optB86b-vdW+SOC gives Pu4As3P (Pm-3m) (+1.5% biaxial strain in the (001) plane, other dimensions held) a net spin moment of 2.28 μ_B/atom.
DFT-r2SCAN predicts that ordered In0.8Ga0.2As (I-4) has an incompressibility of 60 GPa.
DFT-HSE06 gives Sc4AsTeSe3 (P1) (P1 order) (remark: doubtful: it includes the strain energy of another functional's geometry) a ΔE relative to the Cm configuration of -6.076 meV per atom.
DFT-PBEsol predicts that eta-AuSn4 (Ccce) (Aea2 (Aba2) before optimization) has a V/N of 24.9 Å³ per atom. As measured, AuSn4 (Aea2) has a volume of 24.84 Å³/atom (diffraction).
HSEsol gives Zr3CrAl2C2 (P3m1) (remark: doubtful) a V/N of 15.8 Å³ per atom.
DFT-HSE06 gives Sr3Al3Si2VO14 (P321) a calculated lowest direct band-gap energy E_dir of 3.493 eV.
DFT-r2SCAN gives intermetallic Ba3CaTa4Ir4 (I4mm) (+0.8% uniaxial deformation along [100]) an electronic density of states near the Fermi level (within about 0.4 eV) of 0.801 states/eV per atom, an energy relative to the unstrained structure of 0.480 meV per atom and a tension-positive uniaxial stress of 0.843 GPa.
SevenNet-0 (machine-learned potential) gives Cd7HgSeTe7 (R3m) an incompressibility of 35 GPa.